Simulation summary

With DFT-PBEsol, we obtain for trigonal Ca2LuS3 in P-3m1, trigonal a K0 of 76 GPa. Calculations on rhombohedral Cd4ZnSSe4 in R3m, rhombohedral with DFT-r2SCAN (remark: without LO-TO splitting) yield a highest-frequency Γ mode without LO–TO splitting of 282 1/cm. Calculations on orthorhombic Fe2GaB2 in Cmmm, orthorhombic with DFT-PBEsol yield a K0 of 224 GPa. Calculations on InAl3AsSb3 in Cm (at 3 GPa) with GW (G0W0@HSE06) yield a calculated Eg (direct) of 1.431 eV. Calculations on InAlPBi in P2221 (on the lattice of InAlPSb) with HSEsol yield a calculated Eg (direct) of 0.280 eV. Calculations on tetragonal ordered Mg0.75Cd0.25O in P4/mmm, tetragonal with DFT-r2SCAN yield an enthalpy of formation of -2.48 eV/atom. With DFT-PBEsol, we obtain for tetragonal Sr2GaO3H in I4mm, tetragonal a static relative permittivity of 15.4. With DFT-PBEsol, we obtain for trigonal WMoAgAl9 in P312, trigonal (remark: without LO-TO splitting) a highest-frequency Γ mode without LO–TO splitting of 378 1/cm. Experiment gives unstrained CuInTe2 (I-42d) a band gap of 0.95 eV. With DFT-r2SCAN, we obtain for chalcopyrite CuInTe2 (+5.4% shear deformation between [110] and [001]) a calculated bandgap of 0.31 eV. Calculations on monoclinic Ba4P2IBr in P2/m, monoclinic with DFT-PBEsol (remark: doubtful) yield a static relative permittivity of 15.1. With GAM, we obtain for rhombohedral SnGe6Pb in R3m, rhombohedral an enthalpy of formation of 0.16 eV/atom. Calculations on rhombohedral LaPtCu2 in R3m, rhombohedral (lattice fixed to that of LaNiCu2) with BLYP yield a DOS within ~0.2 eV of EF of 0.400 states/eV per atom and an average electron speed at the Fermi level of 4.843 10⁵ m/s. Calculations on monoclinic Sr2ZnO2I2 in C2/m, monoclinic with DFT-r2SCAN yield an isotropic average of the lattice thermal conductivity tensor at 300 K of 1.760 W m⁻¹ K⁻¹ and a lattice thermal conductivity (κxx + κyy + κzz)/3 at 300 K with one isotope per element of 1.766 W m⁻¹ K⁻¹. With DFT-HSE06, we obtain for tetragonal La2RhNiB2N2 in P-4m2, tetragonal a cell volume per atom of 13.3 Å^3/atom. In the lab, unstrained WS2 (P63/mmc) shows a smallest direct gap of 1.98 eV (300 K, A exciton transition energy, exciton binding not added). With DFT-r2SCAN, we obtain for tungstenite (WS2) in P6_3/mmc, hexagonal (+6.75% shear deformation between [0001] and [1-100]) a calculated Eg (direct) of 1.985 eV. Calculations on TlInCd2F4Cl2 in I4mm (at 1 GPa) with DFT-r2SCAN yield a cell volume per atom of 20.7 Å^3/atom. With PBEsol+D3(BJ), we obtain for hexagonal KCdP in P-6m2, hexagonal a cell volume per atom of 25.9 Å^3/atom. Calculations on tetragonal ZrTa2PdZn2 in I4mm, tetragonal with DFT-PBEsol yield a DOS within ~0.4 eV of EF of 0.825 states/eV per atom and a highest Γ-point phonon frequency of the simulation cell of 226.0 1/cm. With DFT-r2SCAN, we obtain for tetragonal NbIrCo2 in P4/mmm, tetragonal (+0.8% (110) biaxial strain) (remark: without LO-TO splitting) a highest-frequency Γ mode without LO–TO splitting of 233 1/cm. With DFT-r2SCAN, we obtain for trigonal Y2In3Ga3As8 in P3m1, trigonal (remark: doubtful: the gap is so narrow that the bands may be inverted) an electron effective mass of 0.06 mₑ. Calculations on trigonal ordered HfS1.25Te0.75 in P3m1, trigonal with DFT (LDA) yield a DOS within ~0.4 eV of EF of 0.277 states/eV per atom. Calculations on tetragonal Y2AlGaO4S2 in I4mm, tetragonal with DFT-HSE06 yield a mass density of 4.473 g/cm^3, an average distance from each atom to its closest neighbor of 2.049 Å, a lattice parameter along the a axis of 5.206 Å, a lattice constant c of 11.03 Å, an average distance from Al to its 4 nearest neighbors of 1.891 Å and an average distance from Ga to its 4 nearest neighbors of 1.981 Å. With r2SCAN+SOC, we obtain for orthorhombic Zr2Nb2SnGe in Cmcm, orthorhombic a DOS within ~0.4 eV of EF of 0.543 states/eV per atom. With r2SCAN+D3(BJ), we obtain for monoclinic GaBiSe in P2_1/m, monoclinic a mass density of 6.662 g/cm^3, an average distance from each atom to its closest neighbor of 2.567 Å, a lattice parameter along the a axis of 6.247 Å, a length of lattice vector b of 3.976 Å, a lattice constant c of 7.529 Å and a conventional-cell β of 107.6 °.